{"compound": "tantalum(IV) selenide (TaSe₂)", "system": "freestanding sheet", "method": "DFT (LDA)", "remark": "doubtful: it includes the strain energy of another functional's geometry", "formation energy [eV per atom]": -0.74}
{"compound": "SrMgPd2Si2", "space_group": "P-3m1", "method": "SevenNet-0 (machine-learned potential)", "formation energy [eV per atom]": -0.65}
{"compound": "VRu₂Zn", "space_group": "P4/mmm, No. 123", "method": "MS-PBEl", "remark": "doubtful: it includes the strain energy of another functional's geometry", "formation energy [eV per atom]": -0.29}
{"compound": "CsCl-type RhGa", "method": "RPA@r2SCAN", "formation energy [eV per atom]": -0.74, "expt.": "formation enthalpy -146 kJ/mol, or -0.759 eV per atom (give or take 0.024, by direct synthesis calorimetry)"}
{"compound": "trigonal barium silicide", "space_group": "P3̄m1, No. 164", "method": "MS2", "remark": "doubtful: it includes the strain energy of another functional's geometry", "formation energy [eV per atom]": -0.34, "expt.": "BaSi2 (Pnma): formation enthalpy -36.6 kcal/mol (298 K)"}
{"compound": "ordered Cs₀.₅Rb₀.₅CN", "space_group": "Pc, No. 7", "system": "superlattice period 2 + 2", "method": "DFT (r2SCAN)", "formation energy [eV per atom]": -0.42}
{"compound": "Sc₄CoZnAl₂", "space_group": "R3̄m, No. 166", "method": "BEEF-vdW", "remark": "doubtful: it includes the strain energy of another functional's geometry", "formation energy [eV per atom]": -0.39}
{"compound": "CdZn₂Sb₂", "space_group": "P3̄m1, No. 164", "method": "DFT-PBEsol", "formation energy [eV per atom]": 0.04}
{"compound": "B2 PdCu", "space_group": "Pm-3m", "method": "RPA@r2SCAN", "formation energy [eV per atom]": -0.16, "expt.": "formation enthalpy -25.3 kJ/mol, or -0.131 eV/atom"}
{"compound": "NaTiS2", "space_group": "P-3m1", "method": "r2SCAN+rVV10", "formation energy [eV per atom]": -1.65}
{"compound": "Ti3Te2Se", "space_group": "R32", "method": "DFT (r2SCAN)", "formation energy [eV per atom]": -0.86}
{"compound": "lautite (CuAsS)", "method": "hybrid DFT (HSE06)", "remark": "doubtful: it includes the strain energy of another functional's geometry", "formation energy [eV per atom]": -0.26, "expt.": "formation enthalpy -64.3 kJ/mol (at 298 K, by electromotive force measurements)"}
{"compound": "SrAlBi₂", "space_group": "P4/mmm, No. 123", "method": "PET-MAD-S 1.6 (machine-learned potential)", "formation energy [eV per atom]": -0.33}
{"compound": "YScTi₄Co₂", "space_group": "Pm, No. 6", "system": "superlattice period 1 + 1", "method": "MS-PBEl", "remark": "doubtful: it includes the strain energy of another functional's geometry", "formation energy [eV per atom]": -0.12}
{"compound": "AuCu₃", "space_group": "I4/mmm, No. 139", "method": "DFT (r2SCAN)", "formation energy [eV per atom]": -0.04, "expt.": "AuCu3 (L12, Pm-3m): formation enthalpy -26.8 kJ/mol, or -0.0694 eV/atom"}
{"compound": "VCuAl", "space_group": "P4/nmm, No. 129", "method": "optB86b-vdW", "remark": "doubtful: it includes the strain energy of another functional's geometry", "formation energy [eV per atom]": -0.19}